HSE06 run on alpha-cristobalite germania (space group P41212) (remark: doubtful: two programs disagree under PBEsol) finished: volume = 15.6 Å3/atom [lab value: GeO2 (P42/mnm): volume = 9.20 Å³/atom (diffraction)]
N12 run on KInCl3 (space group R-3) finished: E_f = -1.36 eV/atom
PBEsol run on Na2ScTiO4 (space group P2/m), +0.8% biaxial strain in the (001) plane finished: net spin moment = 0.12 μB/atom
r2SCAN run on HfZr2Pt4Bi4 (space group Aem2) finished: volume = 24.6 Å3/atom
PBEsol run on CaIrO3-type Al2O3 (space group Cmcm), at 4.5 GPa finished: calculated E_gap = 4.68 eV [lab value: Al2O3 (phase not stated) at ambient pressure: band gap = 8.85 eV (perpendicular orientation)]
PBEsol run on MgGeSe3 (space group Pnma) finished: reflectivity R(λ = 589 nm) = 37.58 %, n(589 nm) = 2.669, extinction coefficient k at 589 nm = 1.909, n(193 nm) = 1.585, extinction coefficient k at 193 nm = 2.197
HSE06 run on B5AlP5As (space group P3m1), uniaxial [11-20] strain of +1.5% (remark: doubtful) finished: calculated E_gap = 0.39 eV
r2SCAN+SOC run on Hf2Ge (space group I4/mcm), -0.8% equibiaxial strain in (110) finished: electronic DOS in a window of about ±0.2 eV centered on the Fermi energy = 0.370 states/eV per atom, ΔE vs. the undeformed cell = 2.327 meV per atom, half-trace of the in-plane stress tensor (compression negative) = -2.398 GPa
MS2 run on magnesium acetylide (space group P42/mnm), +1.6% biaxial (001) strain at constant perpendicular cell length finished: median ħω of optical transitions = 6.989 eV, ΔE vs. the undeformed cell = 4.616 meV per atom, half-trace of the in-plane stress tensor (compression negative) = 3.878 GPa
MS-B86bl run on calcium fluoride (space group P42/mnm) finished: electron band mass = 0.62 mₑ
PBEsol run on Nb3Si5C8 (space group P3m1) finished: electronic DOS in a window of about ±0.4 eV centered on the Fermi energy = 0.354 states/eV per atom
r2SCAN run on magnesium tantalate (space group C2/m), lattice parameters set to MgV2O6 values finished: median ħω of optical transitions = 9.238 eV